Computed values

1. Sc2Se2Te [R3m]: MACE-MPA-0+D3(BJ) (machine-learned potential) B0 30 GPa
2. MgGeN2 [R3m]: DFT-r2SCAN B0 147 GPa
3. NbTiS4 [Pmn2_1]: MACE-MPA-0 (machine-learned potential) (remark: doubtful: it relaxed to a cell whose proportions differ from the given one's by over 8%) B0 72 GPa
4. Si: DFT-PBE B0 89 GPa [experiment: bulk modulus = 97.8 GPa]
5. HgSiNP [P3m1]: DFT-PBE B0 87 GPa
6. InGaSb2 [P3m1]: DFT-PBE B0 40 GPa
7. MnFe2 [P-3m1]: MEAM (force field) B0 160 GPa
8. CoCu [P-6m2]: MEAM (force field) B0 197 GPa